| Formula | Functional | Volume [Å³/atom] | expt. |
|---|---|---|---|
| h-BN | LDA | 8.6 | volume 9.04 Å³/atom (diffraction) |